Computed values

We ran PBE on In$_{3}$ScAl$_{2}$N$_{6}$ in #157 (under uniaxial strain of -2.4% in the [11$\bar{2}$0] direction) (remark: without LO-TO splitting) and found that its highest phonon wavenumber at q = 0 (without LO–TO splitting) is 668 cm-1.
When MgMn$_{5}$S$_{3}$Se$_{3}$ in #156 (under biaxial strain of +3% in the (10$\bar{1}$0) plane) is calculated with PBE (remark: doubtful: the gap is so narrow that the bands may be crossed or inverted), the calculated band gap is 0.07 eV.
We ran PBEsol on Hf$_{2}$Ni in #140 and found that its electronic DOS in a window of about ±0.2 eV centered on the Fermi energy is 1.000 states/eV per atom.
When sulvanite Cu3NbTe4 in P-43m is calculated with HSE06, the calculated minimum vertical band gap is 2.027 eV.
When SnGeTe2 in R-3m is calculated with LDA, the calculated minimum vertical band gap is 0.238 eV.
When Si$_{3}$Ge$_{2}$C$_{3}$ in #35 (under biaxial strain of +1.5% in the (001) plane) is calculated with PBE, the strain energy E$_{s}$ is 5.056 meV/atom and the mean in-plane stress (negative in compression) is 3.987 GPa.
When MoVTi2Se8 in P2/m (on the lattice of MoVSn2Se8) is calculated with rev-vdW-DF2, the magnetization M is 0.24 Bohr magnetons per atom.
When In$_{2}$HfTaSi$_{2}$ in #164 is calculated with PBEsol, the electronic DOS in a window of about ±0.2 eV centered on the Fermi energy is 0.489 states/eV per atom.
When Pb2AlTaO6 in P4/mmm is calculated with PBEsol, the formation enthalpy is -2.31 eV per atom.
When ReMoO$_{5}$ in #9 is calculated with MACE-MPA-0 (machine-learned potential), the lowest zone-centre optic mode frequency (negative when imaginary) is 78.93 cm-1.
We ran PBEsol on KLaZrNbO$_{6}$ in #216 and found that its mean atomic volume is 13.4 Å^3/atom.
We ran PBE on BaPbZr$_{2}$O$_{6}$ in #25 and found that its longest O–neighbour distance in the first coordination sphere is 2.239 angstrom.
We ran vdW-DF-C09 on MnFeCoPd in #99 and found that its magnetization M is 1.65 Bohr magnetons per atom.
We ran PBEsol on vanadia in #139 (under 7.5 GPa) and found that its mean atomic volume is 14.5 Å^3/atom. In experiments on V2O5 (Pmmn) at ambient pressure, the volume is 12.65 Å³/atom (diffraction).
We ran SevenNet-l3i5 (machine-learned potential) on YInSi2O7 in C2 (remark: without LO-TO splitting) and found that its highest phonon wavenumber at q = 0 (without LO–TO splitting) is 1045 cm-1.
We ran r²SCAN on HfGeSi$_{2}$O$_{8}$ in #71 and found that its calculated minimum vertical band gap is 3.280 eV.
When HgZnS2 in P63mc (+0.8% uniaxial strain along [11-20]) is calculated with PBEsol, the calculated minimum vertical band gap is 0.352 eV.
When TaTiCN in #160 is calculated with PBEsol, the formation enthalpy is -1.23 eV per atom.
We ran BLYP on ordered Sc$_{0.4}$In$_{0.4}$Ga$_{0.2}$N in #160 (+1.5% biaxial strain parallel to (0001), zero out-of-plane strain) and found that its average electron effective mass is 0.15 m_0.
When Cd$_{3}$SiS in #156 is calculated with r2SCAN+SOC (remark: doubtful: it includes the strain energy of another functional's geometry), the formation enthalpy is 0.06 eV per atom.
When ordered ScIn$_{0.5}$Ga$_{0.5}$O$_{3}$ in #146 (under biaxial strain of -1% in the (11$\bar{2}$0) plane) is calculated with HSE06+D3(BJ)-ATM, the calculated band gap is 5.47 eV.
We ran PET-MAD-S 1.6 (machine-learned potential) on YGa$_{3}$N$_{4}$ in #47 and found that its mean atomic volume is 10.8 Å^3/atom.
We ran PBE+D3(BJ) on ZrCl4 in P2/c (-3.6% biaxial strain in the (001) plane) and found that its longest Zr–neighbour distance in the first coordination sphere is 2.664 angstrom.
When BaZnVO4 in I4mm (at 5 GPa) is calculated with LDA, the mean atomic volume is 12.8 Å^3/atom.
When disodium metasilicate in #36 (+2% biaxial strain parallel to (010), zero out-of-plane strain) is calculated with PBEsol, the average nearest-neighbour interatomic distance is 1.866 angstrom, the minimum distance from O to its nearest neighbors is 1.617 angstrom and the longest O–neighbour distance in the first coordination sphere is 1.699 angstrom.
We ran r²SCAN on InScN2 in Cm (on the lattice of InGaN2) and found that its calculated band gap is 2.24 eV.
When ZrSi$_{2}$N$_{4}$ in #9 is calculated with r²SCAN (remark: doubtful: it includes the strain energy of another functional's geometry), the formation enthalpy is -1.26 eV per atom.
We ran PBE+D3(BJ) on bismuth oxyselenide in #166 and found that its cell length a is 3.789 angstrom, its c-axis lattice parameter is 24.38 angstrom, its ρ is 8.694 g/cm3 and its average nearest-neighbour interatomic distance is 2.459 angstrom.
We ran PBE on TaSi$_{5}$C$_{6}$ in #156 (under biaxial strain of +3% in the (0001) plane) (remark: doubtful) and found that its strain energy E$_{s}$ is 29.19 meV/atom.
When Al3AsSb2 in Imm2 is calculated with r²SCAN, the harmonic mean of the directional hole effective masses is 0.219 m_0.
When GaAlO$_{3}$ in #148 (under biaxial strain of +0.8% in the (0001) plane) is calculated with PBE, the strain energy E$_{s}$ is 1.784 meV/atom and the mean in-plane stress (negative in compression) is 3.788 GPa.
When TiNbCGe in #160 is calculated with PET-MAD-S 1.6 (machine-learned potential), the G$_{H}$ is 77.32 GPa, the Young's modulus E in the Hill approximation is 196.9 GPa, the stiffness matrix element C11 is 252.0 GPa, the stiffness matrix element C12 is 89.22 GPa, the stiffness matrix element C13 is 99.80 GPa and the stiffness matrix element C33 is 220.3 GPa.